Simulation summary

As measured, KVO3 (Pbcm) has a = 5.176, b = 10.794, c = 5.68 Å (diffraction, on the paper's own axes). KVO₃ (Pbcm) was studied in r2SCAN+rVV10, where its unit cell dimension a equals 5.114 angstrom, its b-axis lattice constant equals 10.577 angstrom and its cell parameter along the c axis equals 5.616 angstrom. In the lab, BaNiF4 (Cmc21) shows a volume of 14.59 Å³/atom (296 K, diffraction). BaNiF4 (Cmc21) was studied in HSE06, where its cell volume per atom equals 14.9 Å³ per atom. Experimentally, LiCoO2 (R-3m) has a shear modulus of 80 GPa (pulse-echo ultrasound), a Young's modulus of 198 GPa (pulse-echo ultrasound) and a Poisson's ratio of 0.24 (pulse-echo ultrasound). layered LiCoO₂ was studied in r²SCAN, where its rigidity modulus μ of the isotropic aggregate equals 102 GPa, its isotropic modulus of elasticity E equals 254 GPa, its ν (polycrystalline) equals 0.242, its C11 equals 401 GPa, its C12 equals 108 GPa and its C13 equals 67.9 GPa. corundum-type Mg₄Ta₂O₉ (P3̄c1) was studied in B3LYP (remark: the highest polar mode's), where its zone-centre transverse optical phonon frequency equals 761 cm-1. In the lab, ZrO2 (P21/c) shows a smallest direct gap of 5.3 eV (monoclinic, electron energy loss spectroscopy). monoclinic ZrO2 (P21/c) was studied in B3LYP, where its calculated smallest valence-to-conduction band separation at the same k-point equals 5.65 eV. Experimentally, CuAl2 (I4/mcm) has a formation enthalpy of -9.75 kcal/mol (298 K). Within HSE06, theta-CuAl2 (I4/mcm) is found to have a formation energy per atom of -0.15 eV/atom. As measured, USi3 (Pm-3m) has a volume of 16.36 Å³/atom (diffraction). USi₃ (Pm3̄m) was studied in r2SCANh, where its cell volume per atom equals 16.3 Å³ per atom. trippkeite CuAs₂O₄ was studied in HSE06+D3, where its Cu spin moment equals 0.76 Bohr magnetons. Within HSE06+D3, chalcopyrite-type ZnGeP₂ (remark: the highest of several in any direction) is found to have a LO phonon frequency at Γ of 430 cm-1. Experimentally, NaNO2 (Imm2) has a = 3.518, b = 5.382, c = 5.535 Å (120 K, on the paper's own axes). ferroelectric NaNO₂ was studied in HSEsol, where its unit cell dimension a equals 3.517 angstrom, its b-axis lattice constant equals 5.355 angstrom and its cell parameter along the c axis equals 5.502 angstrom. Within PBE0, Eu₃Sb₄S₉ (Pnma) is found to have a calculated E_gap of 1.50 eV. Si-wadeite (K₂Si₄O₉) was studied in r2SCAN0, where its calculated E_gap equals 7.91 eV. In the lab, Ni3Si (Pm-3m) shows a = 3.504 Å (Cu3Au type). Within vdW-DF2, Ni3Si (Pm-3m) is found to have a unit cell dimension a of 3.592 angstrom. When ScIr2 (Fd-3m) is measured, the volume is 16.53 Å³/atom (diffraction). cubic Laves phase ScIr₂ was studied in HSE06+D3, where its cell volume per atom equals 15.9 Å³ per atom. As measured, Tm2ZnS4 (Pnma) has a volume of 23.21 Å³/atom (diffraction). Tm₂ZnS₄ (Pnma) was studied in revPBE, where its cell volume per atom equals 24.0 Å³ per atom. As measured, CsYHgSe3 (Cmcm) has a = 4.223, b = 15.839, c = 10.997 Å (153 K, diffraction, on the paper's own axes). Within HSE06+D3, CsYHgSe₃ (Cmcm) is found to have a unit cell dimension a of 4.179 angstrom, a b-axis lattice constant of 15.566 angstrom and a cell parameter along the c axis of 10.902 angstrom. Within PBE+D3, chalcopyrite MnGeAs₂ is found to have a unit cell dimension a of 5.747 angstrom and a cell parameter along the c axis of 10.925 angstrom. 6H-B phase of Ba₃NiSb₂O₉ was studied in r2SCANh (remark: in its own antiferromagnetic order), where its net spin moment equals 0.00 μB/atom. Experimentally, ZnS (F-43m) has an electronic permittivity of 5.2 (sphalerite). Within RPBE, zinc blende ZnS is found to have a high-frequency relative permittivity of 5.80. hydroxyl topaz (Al₂SiO₄(OH)₂) (Pnma) was studied in r2SCANh, where its cell volume per atom equals 8.1 Å³ per atom. Within PBEsol, zero-dimensional perovskite Cs4PbBr6 (R-3c) (remark: the highest of several in any direction) is found to have a LO phonon frequency at Γ of 128 cm-1. Experimentally, Ni2HfAl (Fm-3m) has a = 6.08 Å. Heusler Ni₂HfAl was studied in BEEF-vdW, where its unit cell dimension a equals 6.110 angstrom. huebnerite MnWO₄ was studied in optB86b-vdW, where its C33 equals 268 GPa, its C44 equals 68.1 GPa and its C66 equals 43.9 GPa. akimotoite (MgSiO3) (R-3) was studied in r²SCAN, where its cohesive energy equals 5.92 eV/atom. Measurements on Ru2Si3 (Pbcn) find a band gap of 0.84 eV (single crystal, photothermal deflection spectroscopy). Within B3LYP, Ru₂Si₃ (Pbcn) is found to have a calculated smallest valence-to-conduction band separation at the same k-point of 1.45 eV. Experimentally, Ba6SbB3S12 (P21/c) has a volume of 25.59 Å³/atom (293 K, diffraction). Within r2SCAN0, Ba₆SbB₃S₁₂ (P2₁/c) is found to have a cell volume per atom of 25.9 Å³ per atom. Experiment gives Zn3In2S6 (P3m1) a volume of 22.29 Å³/atom (diffraction). Within vdW-DF2, Zn₃In₂S₆ (P3m1) is found to have a cell volume per atom of 24.0 Å³ per atom. As measured, MoSi2 (I4/mmm) has a volume of 13.42 Å³/atom (diffraction). Within HSE06, α-MoSi2 (I4/mmm) is found to have a cell volume per atom of 13.2 Å³ per atom. In experiments on ScAl3 (Pm-3m), the shear modulus is 68.4 GPa (polycrystal, ultrasonic pulse echo), the Young's modulus is 166 GPa (L1_2, 298 K) and the Poisson's ratio is 0.201. Within PBEsol, L12 ScAl₃ is found to have a rigidity modulus μ of the isotropic aggregate of 75.2 GPa, an isotropic modulus of elasticity E of 177 GPa, a ν (polycrystalline) of 0.179, a C11 of 190 GPa, a C12 of 43.1 GPa and a C13 of 43.1 GPa. When CuAlTe2 (I-42d) is measured, the band gap is 2.06 eV (chalcopyrite, 300 K). Within GLLB-SC, CuAlTe₂ (I4̄2d) (on the r2SCAN+rVV10 structure) is found to have a calculated smallest valence-to-conduction band separation at the same k-point of 2.49 eV. As measured, NiNb2O6 (Pbcn) has a band gap of 2.2 eV (columbite-type orthorhombic). Within r2SCAN0, columbite-type NiNb₂O₆ is found to have a calculated smallest valence-to-conduction band separation at the same k-point of 5.89 eV. Bi₂ZnB₂O₇ (Pba2) was studied in PBE+D3, where its high-frequency relative permittivity equals 4.64.